crystal; symmetry; case; method; remark; result; measured
tetragonal SnHg3Se4; I-42m; -; PBEsol; -; cell volume per atom 31 Å³ per atom; -
trigonal ZnIrF6; P-31c; -; MVS; -; maximum site-projected spin moment 0.757 μ_B; -
monoclinic ordered Zr0.25Ti0.75O2; Cm; -; HSE06; -; calculated bandgap 4.5 eV; -
monoclinic TaSi2 (tantalum disilicide); C2/m; -3% axial strain in the [001] direction; PET-OMAD-S (machine-learned potential); -; "total energy per atom referenced to zero strain 9.904 meV/atom; axial stress under uniaxial loading (tensile positive) -6.270 GPa"; -
ε-dititanium nitride; -; applied [110]–[001] shear of +1.5%; r²SCAN; -; "density of states N(E) averaged over approximately EF ± 0.2 eV 0.453 states/eV per atom; total energy per atom referenced to zero strain 1.328 meV/atom; shear stress 2.307 GPa"; -
CrCo3; Pmmn; -; r²SCAN; doubtful; "density of states N(E) averaged over approximately EF ± 0.2 eV 0.761 states/eV per atom; spin polarization P close to the Fermi level -36.85 %; shear modulus (VRH average) 112.2 GPa; polycrystalline Young's modulus (Hill) 272.3 GPa; maximum site-projected spin moment 2.797 μ_B; isotropic Poisson ratio (VRH) 0.214"; -
V3Si5C8; P3m1; on the lattice of Ta3Si5C8; PBEsol; -; "density of states N(E) averaged over approximately EF ± 0.4 eV 0.411 states/eV per atom; spin polarization P close to the Fermi level 20.68 %; maximum site-projected spin moment 0.744 μ_B"; -
monoclinic PbZrTi2O7; P21/m; -; MACE-MPA-0 (machine-learned potential); -; K0 118 GPa; -
orthorhombic W3TiS6Te2; Imm2; -; HSE06+D3(BJ); -; E_form -0.9 eV atom⁻¹; -
Hf3TiTa4Si4; Amm2; -2% uniaxial strain along [010]; HSE06; -; calculated bandgap 0.0 eV; -
CaZrSi2O7; C2; -; DD-r2SCANH; -; calculated bandgap 8.2 eV; -
cubic CsH (cesium hydride); Pm-3m; -; PBEsol; -; "cell parameter a 3.730 Å; ρ 4.284 g/cc; ⟨dNN⟩ 3.230 Å; minimum first-shell distance around H 3.230 Å; largest H–ligand distance in the first coordination shell 3.230 Å"; "a = 3.82 Å (powder, 100 K); CsH (B1, Fm-3m): density 3.4 g/cm³"